First-principles data

CsCl-type ruthenium aluminide, under uniaxial strain of -4.5% in the [001] direction by r2SCAN meta-GGA → lowest ω_opt(Γ) (< 0 if imaginary) 326.8 cm-1
L12 LaSn3 (space group Pm-3m) by DFT-LDA → lowest ω_opt(Γ) (< 0 if imaginary) 51.20 cm-1
trigonal TaSiGe2 (space group P3m1, #156) by PET-MAD-S 1.6 (machine-learned potential) → lowest ω_opt(Γ) (< 0 if imaginary) -42.98 cm-1
trigonal InGaPAs (space group P3m1, #156), under 4 GPa pressure by GFN1-xTB (tight binding) → lowest ω_opt(Γ) (< 0 if imaginary) 22.11 cm-1
orthorhombic SiGe (space group Fmmm, #69) by PET-MAD-S 1.6 (machine-learned potential) → lowest ω_opt(Γ) (< 0 if imaginary) 126.7 cm-1
trigonal Ga5BP6 (space group P3m1, #156) by PET-OMat-S (machine-learned potential) → lowest ω_opt(Γ) (< 0 if imaginary) 52.51 cm-1
WMoS2Te2, 2D slab by GGA-PBEsol → lowest ω_opt(Γ) (< 0 if imaginary) 98.63 cm-1
germanium-III, under uniaxial strain of -1.2% in the [110] direction by CHGNet 0.3.0 (machine-learned potential) (remark: doubtful: it relaxed to a cell whose proportions differ from the given one's by over 8%) → lowest ω_opt(Γ) (< 0 if imaginary) 19.03 cm-1
tetragonal NbAsO5 (niobium oxide arsenate) (space group P4/nmm, #129) by GGA-PBEsol → lowest ω_opt(Γ) (< 0 if imaginary) -70.91 cm-1, average ε_∞ 4.482, static refractive index n(0) averaged over directions 2.117, birefringence Δn (n_e − n_o) -0.043
rhombohedral RhPt (space group R-3m, #166) by GGA-PBEsol → lowest ω_opt(Γ) (< 0 if imaginary) 126.9 cm-1
Li3N (space group P6/mmm), -0.5% uniaxial strain along [0001] by GGA-PBEsol → lowest ω_opt(Γ) (< 0 if imaginary) -93.77 cm-1, average ε_∞ 5.973, static refractive index n(0) averaged over directions 2.444 [measured: unstrained Li3N (P6/mmm): refractive index = 2.12 (at 589 nm)]
cuprite-type silver oxide by MACE-MPA-0 (machine-learned potential) → lowest ω_opt(Γ) (< 0 if imaginary) 29.03 cm-1
rhombohedral YInN2 (space group R-3m, #166) by GGA-PBE → lowest ω_opt(Γ) (< 0 if imaginary) 101.8 cm-1, average ε_∞ 8.952, static refractive index n(0) averaged over directions 2.992
MgCu2-type ScNi2 by GGA-PBEsol → lowest ω_opt(Γ) (< 0 if imaginary) 112.8 cm-1
trigonal PdNi (space group P-3m1, #164) by GGA-PBEsol → lowest ω_opt(Γ) (< 0 if imaginary) 68.92 cm-1
zinc-blende ZnS (space group F-43m), +1% biaxial strain in the (001) plane by GGA-PBEsol → lowest ω_opt(Γ) (< 0 if imaginary) 274.8 cm-1, average ε_∞ 6.071, static refractive index n(0) averaged over directions 2.464, birefringence Δn (n_e − n_o) -0.018 [measured: unstrained ZnS (F-43m): electronic permittivity = 5.13; unstrained ZnS (wurtzite, P63mc): size of the birefringence = 0.02; unstrained ZnS (β, F-43m): refractive index = 2.3 (300 K)]
trigonal Ga2PAs (space group P3m1, #156) by MACE-MPA-0+D3(BJ) (machine-learned potential) → lowest ω_opt(Γ) (< 0 if imaginary) 78.42 cm-1
Cr2WVN4 (space group P3m1) by MACE-MPA-0 (machine-learned potential) → lowest ω_opt(Γ) (< 0 if imaginary) 53.16 cm-1
Mo2Se2TeS, 2D slab, biaxially strained in plane by +0.75% by GGA-PBE → lowest ω_opt(Γ) (< 0 if imaginary) 95.41 cm-1
cubic NaMoS3 (space group Pm-3m, #221), under 1.5 GPa pressure by DFT-LDA → lowest ω_opt(Γ) (< 0 if imaginary) -48.00 cm-1
monoclinic Gd2GaAlO6 (space group Cm, #8) by MACE-MPA-0 (machine-learned potential) → lowest ω_opt(Γ) (< 0 if imaginary) 105.4 cm-1
orthorhombic Ga2AlAs2Sb (space group Imm2, #44), uniaxially strained by -2.25% along [100], zero transverse strain by r2SCAN meta-GGA → lowest ω_opt(Γ) (< 0 if imaginary) 60.42 cm-1
trigonal CdZrCSe (space group P3m1, #156), under uniaxial strain of -1% in the [0001] direction by GGA-PBE → lowest ω_opt(Γ) (< 0 if imaginary) 73.43 cm-1
Sb2SeTe2, 2D slab, biaxially strained in plane by +1.2% by PET-MAD-S 1.6 (machine-learned potential) → lowest ω_opt(Γ) (< 0 if imaginary) 40.39 cm-1
rutile titanium dioxide (space group P42/mnm, #136), under uniaxial strain of +1% in the [001] direction by MACE-MPA-0 (machine-learned potential) → lowest ω_opt(Γ) (< 0 if imaginary) -137.2 cm-1
BaSrHf2O6 (space group P4/mmm), at 3 GPa by PET-OMat-S (machine-learned potential) → lowest ω_opt(Γ) (< 0 if imaginary) 53.72 cm-1
monoclinic RuNi3Si4 (space group Pm, #6) by GFN1-xTB (tight binding) → lowest ω_opt(Γ) (< 0 if imaginary) 82.47 cm-1
W5Mo3 (space group R32) by PET-OMat-S (machine-learned potential) → lowest ω_opt(Γ) (< 0 if imaginary) 106.0 cm-1
WMo2 (space group P-3m1), +1.2% uniaxial strain along [0001] by GGA-PBEsol → lowest ω_opt(Γ) (< 0 if imaginary) 180.5 cm-1
rhombohedral Ta2C (tantalum hemicarbide) (space group R-3m, #166) by PET-OMat-S (machine-learned potential) → lowest ω_opt(Γ) (< 0 if imaginary) 127.4 cm-1
CdTe (cadmium telluride), +1% biaxial strain parallel to (111) by r2SCAN meta-GGA → lowest ω_opt(Γ) (< 0 if imaginary) 133.6 cm-1
CaF2 (space group Fm-3m) by GGA-PBE → lowest ω_opt(Γ) (< 0 if imaginary) 233.6 cm-1, average ε_∞ 2.254 [measured: electronic permittivity = 2.036 (extrapolated from visible refractive index, refractive index dispersion)]